DFT-PBE predicts that silicon dioxide (Pna2₁) (-3% uniaxial deformation along [001]) has a volume of 15.1 Å³/atom. When unstrained SiO2 (P3221) is measured, the volume is 12.54 Å³/atom (diffraction).
DFT (LDA) gives Pb₂HfTiO₆ (Pmm2) a volume of 12.9 Å³/atom.
DFT-PBE predicts that zinc-blende ScN (F-43m) (at 4.5 GPa) has a volume of 14.2 Å³/atom. When ScN (Fm-3m) at ambient pressure is measured, the volume is 11.39 Å³/atom (diffraction).
LAK gives NbZr₂O₆ (Immm) (-2.4% (001) biaxial strain) a volume of 10.9 Å³/atom.
CHGNet 0.3.0+D3(BJ) (machine-learned potential) gives BiTaTe₄ (Pmn2₁) (+1.6% (001) biaxial strain) a volume of 30.2 Å³/atom.
DFT-PBEsol predicts that SbGaS₃ (R3c) (pressure: 0.5 GPa) has a volume of 21.4 Å³/atom.
rev-vdW-DF2 predicts that AlBN2 (Pmmn) has a volume of 9.5 Å³/atom.
DFT-PBE predicts that silver monoxide (P4₂/mmc) (+1.6% (001) biaxial strain) has a volume of 15.5 Å³/atom. In experiments on unstrained AgO (C2/c), the volume is 13.33 Å³/atom (diffraction).
non-SCC DFTB (tight binding) gives silicon carbide (Pmma) a volume of 11.2 Å³/atom. As measured, SiC (R3m) has a volume of 10.34 Å³/atom (diffraction).
PET-OMAD-S (machine-learned potential) predicts that Ta5NbRu6 (C2/m) (at 6 GPa) has a volume of 15.1 Å³/atom.
PET-OMat-S (machine-learned potential) predicts that PtNiSi2 (Cc) has a volume of 13.8 Å³/atom.
DFT-PBEsol predicts that BaPbTi2O6 (Amm2) has a volume of 12.5 Å³/atom.